First-principles data

crystal	space group	case	measured	functional	remark	theoretical energy band gap [eV]
Al2B4N5Sb	R3	on the lattice of Al2B4N5As	-	B3PW91	-	3.98
rhombohedral potassium niobate	R3m, No. 160	(11-20) in-plane biaxial strain of +2%	-	HSE	-	3.78
tetragonal Au3PS4	I-42m, No. 121	-	-	HSE	doubtful	0.72
Ca2BeN2	I4/mmm	-	-	PBE0-1/3	-	3.28
orthorhombic ordered PbSe0.5Te0.5	Pmm2, No. 25	[010] axis strained by +2.4%, remaining dimensions unchanged	unstrained PbSe0.5Te0.5 (alloy, Fm-3m): band gap 0.3 eV (300 K, optical gap)	HISS	-	0.92
monoclinic scandium niobate	C2/m, No. 12	(001) in-plane biaxial strain of +0.8%	unstrained ScNbO4 (monoclinic wolframite-type, P2/c): band gap 4.8 eV (powder, UV-vis diffuse reflectance)	GGA-PBEsol	-	3.22
orthorhombic Ga2KF7	Cmmm, No. 65	-	-	DFT-LDA	-	4.00
hexagonal LiBrF2	P6_3/mmc, No. 194	-	-	CAM-B3LYP+SOC	-	5.31
tetragonal lithium gallium telluride	P-4m2, No. 115	-	LiGaTe2 (chalcopyrite, I-42d): band gap 2.31 eV	PBEsol+D3(BJ)	-	0.53
tetragonal TiLaAs	P4/nmm, No. 129	-	-	HSE	-	0.00
tetragonal CdK2SiSe4	I-42m, No. 121	-	-	HSE	-	3.33
orthorhombic Sr3SeTe2	Immm, No. 71	-	-	DD-PBE0	-	2.87
CaPtWO6	P312	-	-	DFT-LDA	-	1.99
Sc2RuPt	P4/mmm	-	-	r²SCAN	-	0.00
monoclinic AgSeO3	P2_1/m, No. 11	-	-	GGA-PBEsol	-	0.71
cubic Ga2La6NO	Fm-3m, No. 225	-	-	r2SCAN-L	-	0.00